Calculated properties

Cr$_{2}$O$_{3}$ (No. 167) by revPBE (remark: in its own antiferromagnetic order) -> total magnetic moment per atom 0.0 μB/atom
In$_{3}$Ce (No. 221) by PBE -> spin moment of cerium 0.79 μ_B [lab value: ordered moment = 0.65 μB (AuCu3 type, for Ce)]
B2 PdLu, based on the r2SCAN crystal structure by RPA -> cohesive energy (E$_{c}$) 4.75 eV atom⁻¹
CsCl-type AuCs (No. 221) by BLYP -> calculated bandgap 1.4 eV [lab value: optical gap = 2.6 eV (CsCl type, 298 K)]
Nb$_{2}$Cs$_{3}$AsSe$_{11}$ (No. 9) by SCAN -> cell parameter a 15.357 Å, lattice constant b 14.089 Å, c-axis lattice parameter 10.307 Å, beta 97.48 deg
BaHgS2 (Pmc21) by r2SCAN -> cell parameter a 4.251 Å, lattice constant b 14.477 Å, c-axis lattice parameter 7.398 Å [lab value: a = 4.217, b = 14.409, c = 7.335 Å (296 K, diffraction, on the paper's own axes)]
monoclinic NaSbS2 (C2/c), on the r2SCAN structure by CAM-B3LYP -> calculated bandgap 4.1 eV [lab value: band gap = 1.73 eV (monoclinic, powder, 300 K, UV-Vis diffuse reflectance)]
monoclinic perovskite MnBiO$_{3}$ (No. 15) by SCAN -> total magnetic moment per atom 0.8 μB/atom [lab value: saturation moment per atom = 0.72 μB (monoclinic perovskite)]